{"compound": "Al₃As₄In", "space_group": "#38", "method": "PBEsol", "calculated density [g/cm³]": 4.261, "⟨d_NN⟩ [angstrom]": 2.477, "a [angstrom]": 4.090, "b lattice parameter [angstrom]": 8.177, "c-axis length [angstrom]": 11.55, "mean In-site bond distance (CN = 4) [angstrom]": 2.592}
{"compound": "GeMgO₆Y₂", "space_group": "#123", "method": "PBEsol", "calculated density [g/cm³]": 5.759, "⟨d_NN⟩ [angstrom]": 1.986, "a [angstrom]": 3.768, "c-axis length [angstrom]": 7.527, "mean Y-site bond distance (CN = 12) [angstrom]": 2.671}
{"compound": "AgCoO₂", "space_group": "#166", "method": "PBEsol", "calculated density [g/cm³]": 7.961, "⟨d_NN⟩ [angstrom]": 2.074, "a [angstrom]": 2.801, "experiment": "a = 2.873, c = 18.336 Å (3-layer polytype, powder)"}
{"compound": "CuIrSc₄Zn₂", "space_group": "#166", "method": "r2SCAN", "calculated density [g/cm³]": 6.710, "⟨d_NN⟩ [angstrom]": 2.816, "a [angstrom]": 4.628, "c-axis length [angstrom]": 22.67, "average Sc-site bond length (first coordination sphere) [angstrom]": 2.949}
{"compound": "LuO₄Ta", "space_group": "#65", "method": "r2SCAN", "calculated density [g/cm³]": 9.028, "⟨d_NN⟩ [angstrom]": 2.019, "a [angstrom]": 6.858, "b lattice parameter [angstrom]": 7.042, "c-axis length [angstrom]": 3.198, "mean Lu-site bond distance (CN = 6) [angstrom]": 2.203, "experiment": "LuO4Ta (phase not stated): density 9.75 g/cm³"}
{"compound": "Fe2SnSi", "space_group": "P-6m2", "method": "PBEsol", "calculated density [g/cm³]": 7.380, "⟨d_NN⟩ [angstrom]": 2.403, "a [angstrom]": 5.095, "c-axis length [angstrom]": 7.760, "mean Sn-site bond distance (CN = 6) [angstrom]": 2.544}
{"compound": "Al₂AuCd₄Ir", "space_group": "#160", "method": "PBEsol", "calculated density [g/cm³]": 9.603, "⟨d_NN⟩ [angstrom]": 2.699, "a [angstrom]": 4.360, "c-axis length [angstrom]": 28.13, "mean Au-site bond distance (CN = 6) [angstrom]": 2.877}
{"compound": "tetragonal Si₂W", "space_group": "#139", "method": "PBE", "calculated density [g/cm³]": 9.714, "⟨d_NN⟩ [angstrom]": 2.613, "a [angstrom]": 3.229, "c-axis length [angstrom]": 7.868, "shortest interatomic distance involving W [angstrom]": 2.629, "experiment": "density 9.9 g/cm³ (300 K), a = 3.212, c = 7.835 Å (MoSi2 type)"}
{"compound": "Al₄AsN₃", "space_group": "#215", "method": "PBEsol", "calculated density [g/cm³]": 3.582, "⟨d_NN⟩ [angstrom]": 2.011, "a [angstrom]": 4.706, "mean Al-site bond distance (CN = 3) [angstrom]": 1.976}
{"compound": "HfPbSiGeO8", "space_group": "Imm2", "method": "PBEsol", "calculated density [g/cm³]": 7.832, "⟨d_NN⟩ [angstrom]": 1.873, "a [angstrom]": 6.510, "b lattice parameter [angstrom]": 6.601, "c-axis length [angstrom]": 6.063, "mean Pb-site bond distance (CN = 6) [angstrom]": 2.147}
{"compound": "HfO₈Si₂W", "space_group": "#6", "method": "PBE", "calculated density [g/cm³]": 7.573, "⟨d_NN⟩ [angstrom]": 1.877, "a [angstrom]": 4.570, "b lattice parameter [angstrom]": 2.826, "c-axis length [angstrom]": 9.279, "cell angle beta (conventional cell) [degrees]": 90.80}
{"compound": "alpha-MnTe", "space_group": "#194", "system": "biaxial ε_∥ = -3%, (0001) plane", "method": "PBE", "calculated density [g/cm³]": 6.587, "(0001) out-of-plane strain [%]": 2.598, "experiment": "unstrained MnTe (hexagonal, P63/mmc): density 6 g/cm³ (298 K)"}
{"compound": "WHfS2Se2", "space_group": "Pm", "method": "r2SCAN+D3(BJ)", "calculated density [g/cm³]": 7.620, "⟨d_NN⟩ [angstrom]": 2.492, "a [angstrom]": 5.946, "b lattice parameter [angstrom]": 3.370, "c-axis length [angstrom]": 12.72, "cell angle beta (conventional cell) [degrees]": 91.81}
{"compound": "α-Sn", "method": "PBEsol", "calculated density [g/cm³]": 5.683, "⟨d_NN⟩ [angstrom]": 2.824, "a [angstrom]": 6.523, "mean Sn-site bond distance (CN = 4) [angstrom]": 2.824, "experiment": "density 5.76 g/cm³ (grey, 298 K), a = 6.47 Å (α)"}
{"compound": "CuMgO₂", "space_group": "#156", "method": "PBE", "calculated density [g/cm³]": 4.158, "⟨d_NN⟩ [angstrom]": 1.973, "a [angstrom]": 3.274, "c-axis length [angstrom]": 20.62, "mean Cu-site bond distance (CN = 4) [angstrom]": 1.984}
{"compound": "Mn3NiAs", "space_group": "P4/mmm", "method": "PBEsol", "remark": "not the ground state", "calculated density [g/cm³]": 5.909, "⟨d_NN⟩ [angstrom]": 2.355, "a [angstrom]": 4.433, "c-axis length [angstrom]": 4.267, "mean As-site bond distance (CN = 6) [angstrom]": 2.189}